- Cu2CdSiS2Se2 [C2], Zn substituting for Cd, 1 in 4: HSE06 computed largest E$_g$ near the Fermi energy 1.944 eV, computed energy separation between the highest filled and lowest empty states 1.944 eV
- CaNiPt$_3$O$_8$ [R-3m, rhombohedral]: r²SCANh computed largest E$_g$ near the Fermi energy 3.167 eV, computed energy separation between the highest filled and lowest empty states 3.167 eV, largest atomic spin magnetic moment 1.748 μ_B
- aluminum niobate (AlNbO$_4$) [P2$_1$2$_1$2, orthorhombic], neutral O monovacancy (next to 1 Al and 2 Nb), simulation box of 24 atoms: evGW@r²SCAN computed largest E$_g$ near the Fermi energy 2.317 eV, computed energy separation between the highest filled and lowest empty states 1.617 eV
- Ag$_2$SiTe$_3$ [Cc, monoclinic], substitutional Br impurity at the Te site (site 1 of 3), 1-in-18 replacement: MGGAC computed largest E$_g$ near the Fermi energy 1.084 eV, computed energy separation between the highest filled and lowest empty states 0.000 eV
- CsYIn$_2$Br$_6$ [R3, rhombohedral], neutral In monovacancy (site 2 of 2), simulation box of 30 atoms: DD-r²SCANH (remark: doubtful) computed largest E$_g$ near the Fermi energy 2.243 eV
- K$_3$BAs$_2$ [C2/c, monoclinic]: HSE06 computed largest E$_g$ near the Fermi energy 1.972 eV, computed energy separation between the highest filled and lowest empty states 1.972 eV
- LiH$_3$Se$_2$O$_6$ [Pc, monoclinic], neutral O monovacancy (site 3 of 6), simulation box of 48 atoms: TASK computed largest E$_g$ near the Fermi energy 4.316 eV, computed energy separation between the highest filled and lowest empty states 4.316 eV; vs measured: undoped LiH3Se2O6 (Pc): optical gap = 4.9 eV (single crystal, 298 K, approximate value, optical absorption edge)
- Cs$_2$Li$_4$AsSb [Pmm2, orthorhombic], substitutional Pb impurity at the Li site (next to 1 As, 3 Li and 2 Sb), 1-in-16 replacement: HSE06 computed largest E$_g$ near the Fermi energy 1.222 eV, computed energy separation between the highest filled and lowest empty states 0.000 eV
- CoC4N2H4Cl2, P substituting for C in a sheet, 1 in 8: HISS (remark: doubtful: the run may have ended in a false, metastable or unconverged electronic or spin state) computed largest E$_g$ near the Fermi energy 2.029 eV, computed energy separation between the highest filled and lowest empty states 2.029 eV, M$_{tot}$ per cell 3 μ_B, largest atomic spin magnetic moment 0.949 μ_B
- Cu$_2$GaAlTe$_4$ [I-4, tetragonal], substitutional In impurity at the Ga site, 1-in-4 replacement: DD-RSH-CAM computed largest E$_g$ near the Fermi energy 1.726 eV, computed energy separation between the highest filled and lowest empty states 1.726 eV; vs measured: Cu2GaAlTe4 (alloy, I-42d): band gap = 1.42 eV (nanostructure)
- beta-KSiH3 [Pnma], neutral H interstitial, 40-atom cell: HSE06 computed largest E$_g$ near the Fermi energy 1.129 eV, computed energy separation between the highest filled and lowest empty states 1.129 eV, M$_{tot}$ per cell 1 μ_B, largest atomic spin magnetic moment 0.102 μ_B
- Hf3ZrS2Se6, neutral Hf vacancy (site 3 of 3) in a sheet, 36-atom cell: HSE06 computed largest E$_g$ near the Fermi energy 1.801 eV, computed energy separation between the highest filled and lowest empty states 1.801 eV
- Ni2SiO4 [Fd-3m], W substituting for Ni, 25% W: HSE06 computed largest E$_g$ near the Fermi energy 1.286 eV, computed energy separation between the highest filled and lowest empty states 0.000 eV, M$_{tot}$ per cell 8 μ_B, largest atomic spin magnetic moment 2.226 μ_B
- orthorhombic silicon disulfide: DD-PBE0 computed largest E$_g$ near the Fermi energy 4.622 eV, computed energy separation between the highest filled and lowest empty states 4.622 eV
- SrPtTeO6 [P312], neutral Sr interstitial, 27-atom cell: HISS computed largest E$_g$ near the Fermi energy 3.452 eV, computed energy separation between the highest filled and lowest empty states 3.452 eV
- orthorhombic perovskite potassium niobate, substitutional F impurity at the O site (5-fold site), 1-in-24 replacement: HSE06 computed largest E$_g$ near the Fermi energy 2.778 eV, computed energy separation between the highest filled and lowest empty states 0.000 eV